crystal; space group; case; functional; remark; result; expt.
rock salt indium(II) telluride; -; Sr replacing In (Sr_In), 1 out of 16; SG4; doubtful: it includes the strain energy of another functional's geometry; substitution energy -1.97 eV; -
dimagnesium tricarbide; C2/m; Si replacing C (Si_C) (5-fold site), 1 out of 36; DFT-PBEsol; -; substitution energy 2.07 eV; -
Mo₄Se₃Te₅; Pm; neutral vacancy on the Te sublattice (V_Te) (site 5 of 5), 24-site supercell; r2SCAN+rVV10; -; "mean outward shift of the defect site's first shell of neighbours -0.079 Å; largest shift of a host atom 0.152 Å"; -
MgRhZn(001) slab; I4/mmm; slab thickness = 13.6 Å; DFT (LDA); -; work function 3.49 eV; -
FeCo2Ni4; R3m; -; EAM (force field); -; "elastic constant C44 58.97 GPa; Poisson's ratio (Hill average) 0.320; longitudinal speed of sound in a polycrystal 5.439 km/s; transverse speed of sound in a polycrystal 2.798 km/s; elastic Debye temperature 418.7 K"; -
Mg₂RhSn; P6₃/mmc; Pd replacing Rh (Pd_Rh), 1 out of 8; DFT-r2SCAN; -; substitution energy -0.10 eV; -
Hf2SSe3; P2/m; sheet, 1 layer; r2SCAN+D3(BJ); -; electron affinity 5.01 eV; -
Ca2Ga2O5; Ima2; -; r2SCAN+SOC; -; "calculated widest gap near the Fermi level 3.003 eV; calculated gap between filled and empty levels 3.003 eV"; -
W3Mo; C2/m; neutral W vacancy (site 3 of 3), 32-atom cell, Mo-rich; r2SCAN+D3(BJ)-ATM; doubtful; formation energy 3.58 eV; -
Mg2ZnCd2O5; Cm; -; DFT-r2SCAN; -; formation energy -1.95 eV per atom; -
Mg₂TiPd₉; P4/mmm; neutral vacancy on the Pd sublattice (V_Pd) (site 2 of 4), 48-site supercell; r2SCAN+D3(BJ); -; density of states within about 0.4 eV of the Fermi level 0.760 states/eV per atom; -
Ba₂MgGa₃Al₄; P4̄m2; neutral vacancy on the Ga sublattice (V_Ga) (5-fold site), 30-site supercell; TASK; -; density of states within about 0.4 eV of the Fermi level 0.296 states/eV per atom; -
WMo3S4Te4; P-6m2; neutral Mo vacancy (next to 6 Te), 48-atom cell, from the pure elements; DFT (LDA); doubtful: it includes the strain energy of another functional's geometry; formation energy 2.74 eV; -
WMoS₃Se; Cm; -; r2SCAN+D3(BJ); -; volume 18.6 Å³ per atom; -
indium orthovanadate-V; -; P replacing O (P_O) (2-fold site), 12.5% P-doped; LDA+U; doubtful; calculated widest gap near the Fermi level 0.709 eV; -
D019 Fe₃Ga; P6₃/mmc; Ag replacing Fe (Ag_Fe), 8.33% Ag-doped; DFT-HSE06; -; "density of states within about 0.4 eV of the Fermi level 0.358 states/eV per atom; spin polarisation near the Fermi level -34.54 %; net spin moment of the cell 30.64 μB; largest spin moment on one atom 3.026 μB"; -
Sc2SiSe; R-3m; (11-20) surface, 3.8 Å film; DFT-HSE06; -; ionization energy 4.66 eV; -
BaTeSe₂(001) slab; C2/c; slab thickness = 7.2 Å; rVV10; -; ionization energy 4.68 eV; -
Cs₂PdS₂; Immm; -; DFT (LDA); -; volume 26.8 Å³ per atom; -
Hf₆FeSn₂; P6̄2m; -; PET-OMat-S (machine-learned potential); -; "elastic constant C44 79.92 GPa; highest zone-centre vibration of the computed cell 218.2 cm⁻¹; Poisson's ratio (Hill average) 0.282; longitudinal speed of sound in a polycrystal 3.956 km/s; transverse speed of sound in a polycrystal 2.179 km/s; elastic Debye temperature 263.1 K"; -
Mg₂Al₂Se₅; P3̄m1; -; r2SCAN+D3(BJ); -; "lattice constant a 3.861 Å; lattice constant c 15.98 Å"; a = 3.88 Å
PtAgBi₂; P3̄m1; -; v2-sregTM; -; "density of states within about 0.2 eV of the Fermi level 0.354 states/eV per atom; mean Fermi velocity 7.675 10⁵ m/s"; -
Mn2CoAl; F-43m; As substituting for Co, 1 in 8; DFT-PBEsol; doubtful; calculated gap between filled and empty levels 0.000 eV; -
Mg2Ir2Si; P4/mbm; (100) surface, 9.1 Å film; r2SCAN+SOC; -; surface energy 1.90 J/m²; -